{"formula": "BeBr2", "sg": "Ibam", "measured": "volume 26.77 Å³/atom (diffraction)", "xc": "PBE+D3(BJ)", "average volume per atom [Å3/atom]": 26.3}
{"formula": "HfNbCN", "sg": "R3m", "case": "4 + 4 superlattice", "xc": "r2SCAN meta-GGA", "average volume per atom [Å3/atom]": 11.5}
{"formula": "Zn2GeSe2S2", "sg": "P-42m", "case": "2 + 2 superlattice", "xc": "PET-MAD-S 1.6+D3(BJ) (machine-learned potential)", "average volume per atom [Å3/atom]": 22.4}
{"formula": "CdHgZn2S4", "sg": "P3m1", "case": "1 + 1 superlattice", "xc": "Stillinger-Weber (force field)", "average volume per atom [Å3/atom]": 22.2}
{"formula": "Mn2Pt3Ni3", "sg": "Pmmm", "xc": "PET-OMat-S (machine-learned potential)", "average volume per atom [Å3/atom]": 13.2}
{"formula": "SrPd2AsSb", "sg": "I4mm, no. 107", "xc": "MACE-MPA-0 (machine-learned potential)", "average volume per atom [Å3/atom]": 22.3}
{"formula": "TaNbCN", "sg": "Pm, no. 6", "xc": "MACE-MPA-0 (machine-learned potential)", "average volume per atom [Å3/atom]": 11.3}
{"formula": "PdCuInBi", "sg": "P3m1", "xc": "PET-MAD-S 1.6 (machine-learned potential)", "average volume per atom [Å3/atom]": 20.5}